GGA-PBEsol run on ZrPtIn (P6_3/mmc) finished: density of states within about 0.2 eV of the Fermi level = 0.452 states/eV per atom, shear modulus (Hill average) = 40.93 GPa, Young's modulus (Hill average) = 112.5 GPa, elastic constant C11 = 217.9 GPa, elastic constant C12 = 166.1 GPa, elastic constant C13 = 88.13 GPa
r²SCAN run on Ta2TiVN4 (P4mm) finished: density of states within about 0.2 eV of the Fermi level = 0.501 states/eV per atom
RPA@r²SCAN run on Sr3PbO4 (Amm2) finished: energy of formation = -2.57 eV/atom
SCAN+rVV10 run on SO2 (P2_12_12_1), at 2 GPa finished: volume = 14.3 Å³/atom; vs experimental value: SO2 (Aea2) at ambient pressure: volume = 18.45 Å³/atom (143 K, diffraction)
HSE06 run on In3Al2AsSb4 (R3m) finished: volume = 31.3 Å³/atom
LDA (VWN) run on Sr2RuAlO6 (Fm-3m) (remark: not the ground state) finished: net moment = 0.15 μB/atom
PET-OMAD-S (machine-learned potential) run on α-RuP4 (P2_1/c) (remark: without LO-TO splitting) finished: top optical phonon = 498 cm-1
WC run on MgSbO3 (R-3), in the unit cell of MgBiO3 finished: calculated smallest direct gap = 1.815 eV
rVV10 run on Zn2OCl2 (P-3m1) (remark: without LO-TO splitting) finished: top optical phonon = 376 cm-1
r²SCAN run on InScGe2O7 (C2) (remark: without LO-TO splitting) finished: top optical phonon = 1002 cm-1
r²SCAN run on A15 Mo3Pt finished: density of states within about 0.2 eV of the Fermi level = 1.022 states/eV per atom
r²SCAN run on RbRhSe2 (R-3m) finished: mean electron mass = 0.32 m_e
r²SCAN run on RhNiSb (P4/nmm) finished: density of states within about 0.2 eV of the Fermi level = 0.159 states/eV per atom, Drude plasma energy (mean over directions) = 3.288 eV, Drude plasma energy (in the basal plane) = 3.476 eV, Drude plasma energy (along c) = 2.874 eV, resistivity times mean free path, ρλ (mean over directions) = 31.40 10⁻¹⁶ Ω m², resistivity times mean free path, ρλ (in the basal plane) = 28.37 10⁻¹⁶ Ω m²
GGA-PBEsol run on Y2S2Te (P-3m1) finished: volume = 25.6 Å³/atom
HISS run on W5Ti3 (P-4m2) (remark: doubtful) finished: density of states within about 0.2 eV of the Fermi level = 0.600 states/eV per atom
r²SCAN run on InAlO3 (R3m) finished: lattice constant a = 3.243 Å, lattice constant c = 17.94 Å, density = 5.787 g/cm³, mean distance to the nearest neighbour = 1.936 Å, shortest distance from In to its first shell of neighbours = 2.164 Å, longest distance from In to its first shell of neighbours = 2.184 Å
HSE06 run on GaAlB3N5 (R3m), (0001)-plane biaxial strain: -0.75% finished: calculated band gap = 3.50 eV
HSE06 run on Au2S (Pn-3m), uniaxial [111] strain of -0.8% finished: volume = 24.8 Å³/atom; vs experimental value: unstrained Au2S (Pn-3m): volume = 21.09 Å³/atom (diffraction)
r²SCAN+rVV10 run on Pb3Bi2Se6 (R-3m) finished: hole mass (harmonic mean over directions) = 0.325 m_e
r²SCAN+SOC run on BaZn2BiP (F222) (remark: doubtful: it includes the strain energy of another functional's geometry) finished: energy of mixing from BaZn2Bi2 and BaZn2P2 in the I4/mmm structure = 78.20 meV/atom
SevenNet-l3i5 (machine-learned potential) run on Mg2IrPtCu4 (I4/mmm) finished: volume = 14.1 Å³/atom
HSEsol run on Na2LiAs (P63/mmc) finished: calculated band gap = 1.08 eV
MACE-MPA-0 (machine-learned potential) run on W2Nb5 (R-3m) finished: energy of formation = -0.02 eV/atom
vdW-DF-cx run on AgTeF6 (Fm-3m) finished: energy of formation = -1.63 eV/atom